Cr3Si-type Mo₃Si | DFT-r2SCAN | cell volume per atom 14.6 Å³ per atom [experimental value: volume = 14.61 Å³/atom (diffraction)]
Zr2HfO6 (I4/mmm) | DFT-r2SCAN | cell volume per atom 10.9 Å³ per atom
NbFeBa₂O₆ (P4/mmm, No. 123) | DFT-PBE | cell volume per atom 14.0 Å³ per atom
W₃NbS₈ (Cm, No. 8) | GFN1-xTB (tight binding) | cell volume per atom 16.6 Å³ per atom
Sb₂Te₃ (R3̄m, No. 166) | r2SCAN+rVV10 | cell volume per atom 33.0 Å³ per atom [experimental value: volume = 31.97 Å³/atom (302 K, diffraction)]
SnMgN₂ (P3m1, No. 156) | revPBE | cell volume per atom 15.1 Å³ per atom
LiAlTe2 (Amm2) | PBE+D3(BJ) | cell volume per atom 25.2 Å³ per atom
AsTaO4 (Cmmm) | PET-OMAD-S+D3(BJ) (machine-learned potential) | cell volume per atom 11.9 Å³ per atom
Al₂CuCo (P4/mmm, No. 123), +0.75% uniaxial deformation along [100] | SevenNet-0 (machine-learned potential) | cell volume per atom 12.6 Å³ per atom
rock salt ZnO, ε_biax = -2% in the (110) plane | rigid-ion Morse (force field) | cell volume per atom 8.8 Å³ per atom [experimental value: unstrained ZnO (P63mc): volume = 11.90 Å³/atom (293 K, diffraction)]
Ni₂CoRuSi₈ (R3m, No. 160), pressurized to 6 GPa | PW91 | cell volume per atom 13.2 Å³ per atom
AuAgS (Fddd, No. 70), ε_biax = +1.2% in the (001) plane | DFT-PBEsol | cell volume per atom 20.2 Å³ per atom